Calculated properties

compound & space group & case & theory & remark & result & observed \\
\hline
Pb$_{3}$SnO & Pm$\bar{3}$m & - & LDA & - & N(E) within ~0.4 eV of E$_{F}$ 0.293 states/eV per atom & - \\
Cd2Hg2SSe3 & P3m1 & - & vdW-DF3-opt1 & - & atomic volume 28.1 Å³/atom & - \\
ScMnRhPt & F$\bar{4}$3m & - & WC & - & N(E) within ~0.2 eV of E$_{F}$ 0.471 states/eV per atom; average v$_{F}$ 4.359 10⁵ m/s; spin polarization around the Fermi energy -25.13 %; largest on-site spin moment 3.909 μB & - \\
PdTe2 & P-3m1 & -1% uniaxial strain along [11-20] & MS1 & - & atomic volume 23.9 Å³/atom & unstrained PdTe2 (P-3m1): volume = 23.90 Å³/atom (113 K, diffraction) \\
Ba2Cu2SSeTe & Cm, no. 8 & +1% isotropic strain within the (001) plane & r²SCAN+D3(BJ)-ATM & - & E$_{strain}$ 1.106 meV/atom; average in-plane stress (σ$_{xx}$ + σ$_{yy}$)/2 (tensile > 0) 0.680 GPa & - \\
ScTiO & P4/nmm & - & r2SCAN & - & N(E) within ~0.2 eV of E$_{F}$ 0.714 states/eV per atom & - \\
Cd2TiSe2S2 & Fmm2 & on the lattice of Cd2SnSe2S2 & HSE06 & - & calculated electronic band gap 2.08 eV & - \\
SrZn & Cmcm & on the lattice of SrAl & r2SCAN & - & N(E) within ~0.2 eV of E$_{F}$ 0.911 states/eV per atom; average v$_{F}$ 4.009 10⁵ m/s; isotropically averaged Drude plasma energy 4.368 eV; product of resistivity and electron mean free path, averaged over directions 14.81 10⁻¹⁶ Ω m² & - \\
PdSe$_{2}$ (palladium diselenide) & P$\bar{3}$m1 & at the lattice parameters of PdTe$_{2}$ & rVV10 & - & N(E) within ~0.2 eV of E$_{F}$ 0.539 states/eV per atom; average v$_{F}$ 3.644 10⁵ m/s & - \\
LaFBr$_{2}$ & P6$_{3}$/mmc & +1.5% strain along the [11$\bar{2}$0] axis, no transverse cell relaxation & r²SCAN+D3(BJ) & without LO-TO splitting & highest phonon wavenumber at q = 0 (without LO–TO splitting) 300 1/cm & - \\
SrLaAg2As2 & P-3m1 & on the lattice of SrLaAg2Sb2 & PBEsol & - & lowest zone-centre optic mode frequency (negative when imaginary) 60.17 1/cm & - \\
Ag2CdSiS3Se & Cm & - & HSE06 & - & atomic volume 23.3 Å³/atom & - \\